[r2SCAN+rVV10] Li1 O1 (No. 12), Mg_Li, on 1 of 24 sublattice sites: calculated largest energy gap near the Fermi level = 1.719 eV, calculated HOMO-LUMO energy gap ΔE_HL = 1.719 eV [expt.: undoped Li1 O1 (P63/mmc): optical gap 3.0 eV (powder, 295 K, UV/Vis diffuse reflectance)]